Simulation summary

At the HSEsol level, Tl2Cu2SnS4 (space group Ibam, #72) shows a calculated smallest direct gap of 1.62 eV. Measurements on NaI (Fm-3m) find a shear modulus of 8.4 GPa, a Young's modulus of 22 GPa, a Poisson's ratio of 0.271 (rock salt, single crystal, 295 K, Hill average of single-crystal constants, ultrasonic pulse), a C11 of 29.31 GPa (single crystal, 293 K, ultrasonic) and a C12 of 9.15 GPa (NaCl type, single crystal, 298 K). According to BLYP, B1 NaI has a shear modulus (isotropic average) of 7.26 GPa, an aggregate Young's modulus of 18.4 GPa, a ν_iso of 0.266, a C11 of 22.6 GPa, a C12 of 8.3 GPa and a C13 of 8.3 GPa. Experiment gives FeCr2O4 (Fd-3m) a = 8.36 Å (chromite, spinel, natural chromite at 0% Al2O3). At the HSE06 level, FeCr2O4 (space group Fd-3m) shows a lattice parameter along the a axis of 8.369 angstrom. In experiments on Ni3TeO6 (R3), the band gap is 2.6 eV (single crystal, optical transmittance). At the r2SCAN+D3 level, Ni3TeO6 (space group R3) shows a calculated smallest direct gap of 1.81 eV. As measured, MgV2O6 (C2/m) has a volume of 11.28 Å³/atom (diffraction). According to AM05, brannerite-type MgV2O6 (space group C2/m) (remark: it relaxed far from the starting structure) has a V/N of 13.5 Å^3/atom. When KMgF3 (Pm-3m) is measured, the highest zone-centre phonon is 498 cm⁻¹ (cubic perovskite, highest of three infrared-active f1u modes, infrared absorption). According to r2SCAN+D3, perovskite KMgF3 (space group Pm-3m) (remark: without LO-TO splitting) has an ω_max(Γ) of 490 cm⁻¹. According to RPBE, TaCl4 (space group C2/m, #12) has a calculated smallest direct gap of 1.30 eV. Measurements on CsPbCl3 (Pm-3m) find a shear modulus of 5.67 GPa (cubic perovskite, 323 K, Hill average of single-crystal constants, pulse ultrasonic elastic constants) and a Poisson's ratio of 0.373 (cubic perovskite, single crystal, 323 K, isotropic Hill average from single-crystal elastic constants, ultrasonic pulse). According to BEEF-vdW, cubic perovskite CsPbCl3 has a shear modulus (isotropic average) of 10.0 GPa, an aggregate Young's modulus of 26.0 GPa, a ν_iso of 0.300, a C11 of 47.7 GPa, a C12 of 8.6 GPa and a C13 of 8.6 GPa. In the lab, UB2 (P6/mmm) shows a formation enthalpy of -39.3 kcal/mol (298 K). At the HSE06 level, UB2 (space group P6/mmm, #191) shows an enthalpy of formation of -0.70 eV atom⁻¹. When MgCu2 (Fd-3m) is measured, the volume is 14.42 Å³/atom (diffraction). At the revPBE+D3 level, C15 MgCu2 shows a V/N of 13.4 Å^3/atom. Experimentally, AlSb (F-43m) has a C44 of 41.6 GPa (300 K). According to r2SCANh, AlSb (space group F-43m) has a C33 of 88.8 GPa, a C44 of 42.8 GPa and a C66 of 42.8 GPa. When MnSi (P213) is measured, the formation enthalpy is -14.48 kcal/mol, or -0.314 eV/atom (298 K). According to optB88-vdW, FeSi-type MnSi has an enthalpy of formation of -0.35 eV atom⁻¹. At the LAK level, RbAuI3 (space group C2/m) shows an enthalpy of formation of -0.80 eV atom⁻¹. In the lab, CrN (Fm-3m) shows a Young's modulus of 400 GPa (B1-NaCl). In the lab, CrN (Fm-3m) shows a Poisson's ratio of 0.22 (film). At the BEEF-vdW level, rock-salt CrN (space group Fm-3m) shows a shear modulus (isotropic average) of 156 GPa, an aggregate Young's modulus of 383 GPa and a ν_iso of 0.225. Experimentally, Er (P63/mmc) has a shear modulus of 28.3 GPa (hcp, 300 K), a Young's modulus of 73.4 GPa (hcp), a Poisson's ratio of 0.237 (hcp), a C11 of 86.34 GPa (hexagonal, single crystal, 298 K), a C12 of 29.4 GPa (295 K, measured values compiled by Hearmon) and a C13 of 22.7 GPa (hcp, single crystal, 298 K). At the LAK level, hcp Er shows a shear modulus (isotropic average) of 32.8 GPa, an aggregate Young's modulus of 79.6 GPa, a ν_iso of 0.215, a C11 of 91.7 GPa, a C12 of 33.5 GPa and a C13 of 16.2 GPa. At the HSE06+D3 level, MgGa2S4 (space group C2/c, #15) shows a calculated smallest direct gap of 3.37 eV. When Y2O3 (Ia-3) is measured, a = 10.604 Å (cubic, X-ray diffraction). According to r2SCAN, cubic Y2O3 has a lattice parameter along the a axis of 10.610 angstrom. According to HSE06, lacunar spinel GaMo4S8 (space group F-43m, #216) (r2SCAN-optimized structure) has a calculated E_g of 0.84 eV. Experiment gives RuAl (Pm-3m) a volume of 13.39 Å³/atom (diffraction). At the PBEsol, at 300 K with vibrations, on the crystal relaxed again in that level, CsCl-type RuAl shows a V/N of 13.3 Å^3/atom. At the r2SCAN0 level, reedmergnerite (NaSi3BO8) shows a shear modulus (isotropic average) of 52.7 GPa, an aggregate Young's modulus of 129 GPa, a ν_iso of 0.226, a C11 of 240 GPa, a C12 of 13.4 GPa and a C13 of 52.4 GPa. At the vdW-DF-cx level, La5Si3 (space group I4/mcm, #140) shows a net magnetic moment μ of 0.00 μ_B/atom. At the r2SCAN0 level, monoclinic LaVO4 (r2SCAN-optimized structure) shows a calculated smallest direct gap of 6.32 eV. According to r2SCAN0, Ce3Ga3Ge2O10S3 (space group P-62c, #190) has a local spin moment on Ce of 0.94 Bohr magnetons. In the lab, CoSe2 (Pa-3) shows a Debye temperature of 345 K (calorimetric, low-temperature specific heat). At the r2SCANh level, cubic CoSe2 (space group Pa-3) shows a characteristic Debye temperature Θ of 279 K. Experiment gives AgBiP2Se6 (R-3) a = 6.644, c = 39.636 Å (powder X-ray diffraction). At the r2SCAN+D3 level, AgBiP2Se6 (space group R-3, #148) shows a lattice parameter along the a axis of 6.662 angstrom and a cell parameter along the c axis of 39.984 angstrom. According to B3LYP, NbFeSb (space group F-43m) has a calculated smallest direct gap of 2.48 eV. At the r2SCAN0 level, Cr2GaC (space group P63/mmc, #194) shows an enthalpy of formation of 0.03 eV atom⁻¹. Measurements on SrGeO3 (Pm-3m) find a smallest direct gap of 3.5 eV (cubic perovskite). At the B3LYP level, SrGeO3 (space group Pm-3m) shows a calculated smallest direct gap of 2.54 eV. When MgTi2O5 (Cmcm) is measured, the formation enthalpy is -3.249 eV/atom (powder, 298 K, quoted from thermochemical tables). According to r2SCAN, karrooite (MgTi2O5) (space group Cmcm, #63) has an enthalpy of formation of -3.26 eV atom⁻¹. Experimentally, SrTa2O6 (Pnma) has a volume of 13.12 Å³/atom (diffraction). At the LDA level, SrTa2O6 (space group Pnma, #62) shows a V/N of 12.7 Å^3/atom. According to r2SCAN0, MgCr2O4 (space group Fd-3m, #227) (remark: in its own antiferromagnetic order) has a net magnetic moment μ of 0.00 μ_B/atom. In experiments on KInS2 (C2/c), the volume is 27.91 Å³/atom (diffraction). According to r2SCAN0, KInS2 (space group C2/c, #15) has a V/N of 28.1 Å^3/atom.